At the DFT (r2SCAN) level, tetragonal CaCu4P2 in P42/mnm shows a magnetization M of 0.00 μ_B/atom. At the r²SCAN+rVV10 level, L12 LaSn3 in Pm-3m shows an E_f of -0.61 eV per atom. As measured, it has a formation enthalpy of -253 kJ/mol, or -0.655 eV/atom (AuCu3 type, 298 K, calorimetry). At the HSE06+D3 level, monoclinic Cd3IBr5 in Cm shows a theoretical band-gap energy of 3.62 eV. According to DFT (PBE), LiRhPd2Bi2 in P3m1 has an E_f of -0.29 eV per atom. According to r²SCAN+rVV10, averaged at 300 K, rhombohedral Mg2PI in R-3m has an avg. m_h* of 0.869 m_0. According to the Bethe-Salpeter equation (on r²SCAN's bands), rhombohedral Cs2PbSnF6 in R3 has a BSE binding energy of the lowest singlet exciton of 0.858 eV, a first bright exciton energy above S_1 of 0.000 meV, a total oscillator strength f_tot of the first bright exciton of 4.94 per nm³, an oscillator strength of the first bright exciton along its strongest polarization direction of 7.4 per nm³ and a ΔE_ST of 842.9 meV. According to DFT (r2SCAN), cubic Ni2AlGe in Fm-3m has a hyperbolic bandwidth of 0.00 eV, a C* of 5, a L* colour parameter of 80, a redness (a*) of -4, a b* (yellowness/blueness) of 4 and a smallest principal value of ħω_p of 6.44 eV. At the DFT (r2SCAN) level, monoclinic TlLuZrF10 in P21 shows a volume of 17.1 A^3/atom. At the DFT (PBEsol) level, rhombohedral LaOF (window: 120 400) shows a position of the strongest Raman peak between 120 and 400 cm⁻¹ of 374 cm⁻¹, a differential Raman cross-section per unit volume of the most intense peak between 120 and 400 cm⁻¹ of 267.9 10⁻⁹ per cm and steradian, a total Raman scattering efficiency in the 120–400 cm⁻¹ range (excluding LO modes) of 436.7 10⁻⁹ per cm and steradian, an area of the dominant Raman band in the 120–400 cm⁻¹ window normalised to the whole-spectrum area of 52 % and an ω_max(Γ) without LO-TO splitting of 453 cm⁻¹. According to hybrid DFT (HSE06), rhombohedral Pb2MgMoO6 in R3 has a theoretical band-gap energy of 2.44 eV. At the r²SCAN+rVV10 level, tetragonal CsSeCN in P4/nmm shows a magnetization M of 0.00 μ_B/atom. According to the Bethe-Salpeter equation (on r²SCAN's bands), delafossite CuScO2 in R-3m has a BSE binding energy of the lowest singlet exciton of 0.280 eV, an energy of the first bright exciton relative to the lowest singlet of 0.000 meV, a total oscillator strength f_tot of the first bright exciton of 3.68 per nm³ and an oscillator strength of the first bright exciton along its strongest polarization direction of 5.5 per nm³. Measurements on CuScO2 (R-3m) find an exciton binding of 0.38 eV (the top of a reported range from 0.3 eV). According to r²SCAN+rVV10, monoclinic Sb3S4Cl in C2/m has a lowest optical phonon frequency ω_opt(Γ) of -44 cm⁻¹ and a maximum phonon frequency ω_max at Γ (with NAC) of 297 cm⁻¹. At the r²SCAN+rVV10 level, trigonal CaLu2BiPo2 in P-3m1 shows an E_f of -1.17 eV per atom. According to G₀W₀@r²SCAN, layered LiNbO2 (start: r²SCAN) has a minimum direct G0W0 band gap (r2SCAN starting point) of 2.43 eV and a lowest direct bandgap relative to the fundamental bandgap (one-shot GW from r2SCAN) of 0.00 eV. At the hybrid DFT (HSE06) level, hexagonal Li5AuN2 in P6/mmm shows a theoretical minimum direct energy gap of 1.67 eV.